Computed values

* Nb8C5 in R-3m: SevenNet-l3i5 (machine-learned potential) (remark: without LO-TO splitting) highest zone-center phonon frequency 602 cm-1
* columbium carbide (NbC) in F-43m: PBE (remark: without LO-TO splitting) highest zone-center phonon frequency 575 cm-1; vs experiment: NbC (Fm-3m): zone-centre TO phonon = 17 THz (zone-centre optical mode, TO and LO not distinguished)
* B2 ruthenium monoaluminide in Pm-3m: PBE (remark: without LO-TO splitting) highest zone-center phonon frequency 309 cm-1
* ordered Hf0.5Zr0.5S1.5Se0.5 in P3m1: MACE-MPA-0+D3(BJ) (machine-learned potential) (remark: without LO-TO splitting) highest zone-center phonon frequency 323 cm-1
* hexagonal diamond elemental silicon: revPBE (remark: without LO-TO splitting) highest zone-center phonon frequency 495 cm-1; vs experiment: highest zone-centre phonon = 516 cm⁻¹ (4-layer polytype, powder, Raman at room temperature)
* TaWTe4 in P-3m1: rVV10 (remark: without LO-TO splitting) highest zone-center phonon frequency 222 cm-1
* AlB2N3 in Cm, uniaxial ε_[001] = +2%, ε_⊥ = 0: PBE (remark: without LO-TO splitting) highest zone-center phonon frequency 1246 cm-1
* Ti2SrPbO6 in P4mm: MACE-MPA-0 (machine-learned potential) (remark: without LO-TO splitting) highest zone-center phonon frequency 812 cm-1
* FeBi2ScO6 in R3: PBEsol (remark: without LO-TO splitting) highest zone-center phonon frequency 633 cm-1
* In2Sc3La3C2 in P-4m2: PET-MAD-S 1.6 (machine-learned potential) (remark: without LO-TO splitting) highest zone-center phonon frequency 490 cm-1
* delafossite CuInO2 in R-3m: PW91 (remark: without LO-TO splitting) highest zone-center phonon frequency 629 cm-1; vs experiment: highest zone-centre phonon = 678 cm⁻¹ (3-layer polytype, powder, Raman)
* Al6Cu4CoIr in P2/m: SevenNet-l3i5 (machine-learned potential) (remark: without LO-TO splitting) highest zone-center phonon frequency 456 cm-1
* zinc-blende cadmium monosulfide, -1% [001] uniaxial strain: PBEsol (remark: without LO-TO splitting) highest zone-center phonon frequency 236 cm-1; vs experiment: CdS (F-43m): highest zone-centre phonon = 246 cm⁻¹ (film, 4.1 nm, 100 K, in situ resonant Raman)
* MoHfS5 in I4mm: PET-OMat-S (machine-learned potential) (remark: without LO-TO splitting) highest zone-center phonon frequency 490 cm-1
* marcasite-type ruthenium diantimonide: rev-vdW-DF2 (remark: without LO-TO splitting) highest zone-center phonon frequency 232 cm-1
* ordered Ge0.9Si0.1 in R3m: GFN1-xTB (tight binding) (remark: without LO-TO splitting) highest zone-center phonon frequency 312 cm-1
* AlGa4InP6 in R3: PBEsol (remark: without LO-TO splitting) highest zone-center phonon frequency 436 cm-1
* ordered AlP0.5Sb0.5 in P-4m2, +1.2% [100] uniaxial strain: rev-vdW-DF2 (remark: without LO-TO splitting) highest zone-center phonon frequency 372 cm-1
* AlMoTiC in P-3m1, P = 2 GPa: PBEsol (remark: without LO-TO splitting) highest zone-center phonon frequency 673 cm-1
* B1 zirconium(III) nitride: PET-MAD-S 1.6 (machine-learned potential) (remark: without LO-TO splitting) highest zone-center phonon frequency 476 cm-1
* zinc tin trioxide (ZnSnO3) in P2/c: PBE (remark: without LO-TO splitting) highest zone-center phonon frequency 651 cm-1
* Au2Ba in P6/mmm: PBEsol (remark: without LO-TO splitting) highest zone-center phonon frequency 112 cm-1
* Co2Mn in Fd-3m: PBEsol (remark: without LO-TO splitting) highest zone-center phonon frequency 440 cm-1
* yttrium(III) nitride (YN) in Fm-3m, using the LuN cell parameters: PBEsol (remark: without LO-TO splitting) highest zone-center phonon frequency 246 cm-1